DFT results

## Pt2Cu (P63/mmc)
EAM (force field) results
cell volume per atom: 13.5 Å3/atom

## hexagonal dimanganese nitride (No. 194), at a pressure of 6 GPa
GGA-PBEsol results
cell volume per atom: 8.3 Å3/atom

## TiNbMo3Al (Amm2)
HSE06 hybrid DFT results
cell volume per atom: 15.7 Å3/atom

## rhombohedral CdZnSe2 (No. 160), +1% equibiaxial strain in (0001)
vdW-DF2 results
cell volume per atom: 28.6 Å3/atom

## HfNb3C4 (Pm-3m)
DFT-LDA results
cell volume per atom: 11.1 Å3/atom

## tetragonal AgIn (No. 129)
MACE-MPA-0 (machine-learned potential) results
remark: doubtful: it relaxed to a cell whose proportions differ from the given one's by over 8%
cell volume per atom: 21.7 Å3/atom

## tetragonal LaBiO2Cl2 (No. 99)
PET-OMAD-S (machine-learned potential) results
cell volume per atom: 18.9 Å3/atom

## D03 triiron silicide, uniaxial [110] strain of -2.4%
rMS-RPBEl results
cell volume per atom: 10.7 Å3/atom
experiment: unstrained Fe3Si (Fm-3m): volume = 11.24 Å³/atom (diffraction)

## tetragonal Ta5Hg (No. 123)
MS-PBEl results
cell volume per atom: 18.3 Å3/atom

## cubic Zn3CdS4 (No. 215)
r2SCAN meta-GGA results
cell volume per atom: 20.9 Å3/atom

## tetragonal La6MnZnN2 (No. 139)
MACE-MPA-0 (machine-learned potential) results
cell volume per atom: 24.7 Å3/atom

## tetragonal Fe2AlSi (No. 123)
SCAN results
cell volume per atom: 10.6 Å3/atom

## trigonal lithium indium disulfide (No. 156)
GGA-PBEsol results
cell volume per atom: 20.1 Å3/atom
experiment: LiInS2 (Pna21): volume = 22.43 Å³/atom (diffraction)

## FeSi (Pm-3m)
MS2 results
cell volume per atom: 10.3 Å3/atom

## Ga2AlP2As (I-4m2)
r2SCAN meta-GGA results
cell volume per atom: 21.1 Å3/atom

## CdHgZn2S4 (Cm), at 2 GPa
SevenNet-0 (machine-learned potential) results
cell volume per atom: 22.6 Å3/atom